Calculated properties

Q: What does r²SCAN give for CsCNS in Pnma?
A: The lattice parameter a is 8.053 angstrom, the b is 6.308 angstrom and the cell parameter along the c axis is 8.411 angstrom.
Experiment gives CsCNS (Pnma) a = 7.978, b = 6.332, c = 8.332 Å (diffraction, on the paper's own axes).